First-principles data

rock-salt magnesium sulphide (space group Fm-3m, No. 225); DFT-PBE; bulk modulus: 74 GPa; vs experiment: bulk modulus = 78.9 GPa (powder, high-pressure equation of state)
Au-Ag-Sn compound AuAg2Sn (space group P-3m1, No. 164); PET-MAD-S 1.6 (machine-learned potential); bulk modulus: 87 GPa
AgPt (space group P-3m1); PET-OMAD-S (machine-learned potential); bulk modulus: 182 GPa
Ti3AlGe (space group Pm-3m); DFT-PBE; bulk modulus: 90 GPa
CsCl-type CsBr (space group Pm-3m); DFT (LDA); bulk modulus: 21 GPa; vs experiment: bulk modulus = 16.7 GPa
Ta2MoN3 (space group P-6m2); PET-MAD-S 1.6 (machine-learned potential); bulk modulus: 269 GPa
Ta-W-Ru compound Ta2WRu (space group P4/mmm, No. 123); DFT-r2SCAN; bulk modulus: 266 GPa
MgSiO3 (magnesium metasilicate) (space group R-3c, No. 167); MACE-MPA-0+D3(BJ) (machine-learned potential); bulk modulus: 107 GPa; vs experiment: MgSiO3 (perovskite): bulk modulus = 264 GPa (single crystal, adiabatic, aggregate average, Brillouin spectroscopy)
B1 potassium chloride; DFT-PBE; bulk modulus: 17 GPa; vs experiment: bulk modulus = 17 GPa (sylvite, 298 K)
K-Cd-Bi compound KCdBi (space group P4/nmm, No. 129); DFT-PBEsol; bulk modulus: 22 GPa
titanium niobium carbide TiNbC2 (space group P4/mmm, No. 123); PET-OMAD-S (machine-learned potential); bulk modulus: 256 GPa
Ge5C3 (space group P-43m); PET-OMAD-S (machine-learned potential); bulk modulus: 132 GPa
Cu-Rh-Al compound CuRhAl2 (space group P4/mmm, No. 123); MACE-MPA-0 (machine-learned potential); bulk modulus: 171 GPa
TaSiGe2 (space group R-3m, No. 166); DFT-PBEsol; bulk modulus: 115 GPa
K2SrC2O6 (space group R-3m, No. 166); DFT-PBEsol; bulk modulus: 47 GPa
tantalum niobium boride TaNbB2 (space group P-6m2, No. 187); PET-MAD-S 1.6 (machine-learned potential); bulk modulus: 174 GPa
Mg3Sb2 (magnesium antimonide) (space group P-3m1, No. 164); DFT-PBEsol; bulk modulus: 45 GPa; vs experiment: bulk modulus = 38 GPa (trigonal CaAl2Si2-type, 300 K, equation of state fit to powder XRD)
α-germanium monotelluride (space group R3m, No. 160), uniaxial strain ∥ [1-100]: -3%; DFT-PBEsol; bulk modulus: 44 GPa; vs experiment: unstrained GeTe (R3m): bulk modulus = 35 GPa (synchrotron powder XRD in a diamond anvil cell)
rock-salt SrTe (space group Fm-3m); DFT-PBEsol; bulk modulus: 36 GPa; vs experiment: bulk modulus = 40 GPa (powder, high-pressure X-ray diffraction)
BeZnSeTe (space group P3m1); DFT-PBEsol; bulk modulus: 63 GPa
Ti-Ag-Ni-Al compound TiAgNiAl (space group P4mm, No. 99); MACE-MPA-0 (machine-learned potential); bulk modulus: 123 GPa
gallium aluminum nitride Ga2AlN3 (space group I-4m2, No. 119); DFT-PBEsol; bulk modulus: 194 GPa
L21 ScCu2In; DFT-PBEsol; bulk modulus: 115 GPa
marcasite-type ruthenium diphosphide; DFT-PBEsol; bulk modulus: 208 GPa
3R-copper(I) aluminate; PET-OMAD-S (machine-learned potential); bulk modulus: 180 GPa; vs experiment: bulk modulus = 200 GPa (high-pressure X-ray diffraction)
defect chalcopyrite CdAl2Se4 (space group I-4); PET-OMAD-S (machine-learned potential); bulk modulus: 36 GPa; vs experiment: bulk modulus = 52.1 GPa (at room temperature, by high-pressure x-ray diffraction)
beryllium zinc sulfide BeZnS2 (space group P-4m2, No. 115); DFT-PBEsol; bulk modulus: 87 GPa
cubic gallium(III) arsenide, pressure: 8 GPa; DFT-PBEsol; bulk modulus: 104 GPa; vs experiment: GaAs (F-43m) at ambient pressure: bulk modulus = 74.66 GPa (298 K, isothermal)
Zn2STe (space group P3m1, No. 156); PET-OMAD-S (machine-learned potential); bulk modulus: 59 GPa
AlBNAs (space group R3m, No. 160); PET-OMAD-S (machine-learned potential); bulk modulus: 147 GPa
yttrium scandium gallium nitride Y2ScGaN4 (space group R-3m, No. 166); PET-OMAD-S (machine-learned potential); bulk modulus: 180 GPa
rock-salt ScSe (space group Fm-3m); PET-OMAD-S (machine-learned potential); bulk modulus: 96 GPa